U3O8 in Cmmm, +1.5% biaxial strain in the (010) plane; HSE (remark: doubtful); calculated electronic band gap 2.8 eV; vs measured: U3O8 (Amm2): band gap = 1.89 eV (film, UV-vis spectroscopy)
vanadium oxydibromide in Immm, spins ferromagnetic; LDA (remark: doubtful: it includes the strain energy of another functional's geometry); E_f -1.9 eV per atom
copper titanium telluride CuTi2Te4 in C2/m; r²SCAN+rVV10; E_f -0.6 eV per atom
Hf4ZrS8Te2 in P3m1; rVV10; softest optical mode frequency at q = 0 (negative if unstable) 12.60 cm⁻¹
Zn4SnGeO8 in C2/m; SevenNet-l3i5+D3(BJ) (machine-learned potential); average volume per atom 11 Å3/atom
UPtSn in P-62m; optB86b-vdW; calculated electronic band gap 0.0 eV
C3H3BrN2O3 in P21/m; r²SCAN+D3(BJ); E_f -0.1 eV per atom
L12-ordered AgCu3; GGA-PBEsol; polycrystalline Poisson's ratio ν (Hill average) 0.349; isotropic aggregate VP 4.725 km s⁻¹; isotropic aggregate VS 2.273 km s⁻¹; θD^el 325.1 K
GdCuAl4Ge2 in R-3m; HSE; average volume per atom 19 Å3/atom
La3Ga in P4/mmm; r²SCAN; average volume per atom 32 Å3/atom
C2H6Hg in P21/c, at 0.5 GPa; DD-r²SCANH; calculated minimum direct band gap 6.847 eV
Nb-Cu-Ni compound NbCuNi in Pma2; PBEsol+SOC; DOS within ~0.4 eV of EF 1.325 states/eV per atom
germanium tetrafluoride in I-43m, at 2 GPa; mBJ; median optical transition energy E_med 17.65 eV
Hf2Mo2C3 in R-3m; HSE; calculated electronic band gap 0.0 eV
In3AsSb2 in P-3m1, P3m1 order with 33% unlike pairs; MACE-MPA-0 (machine-learned potential) (remark: doubtful: a label or description may not fit the structure that was computed); average volume per atom 27 Å3/atom
Mg3NbAu4 in P4/mmm, +1% biaxial strain in the (001) plane; r²SCAN (remark: doubtful: the k-mesh, or the interpolation on it, may be too coarse); DOS within ~0.2 eV of EF 0.390 states/eV per atom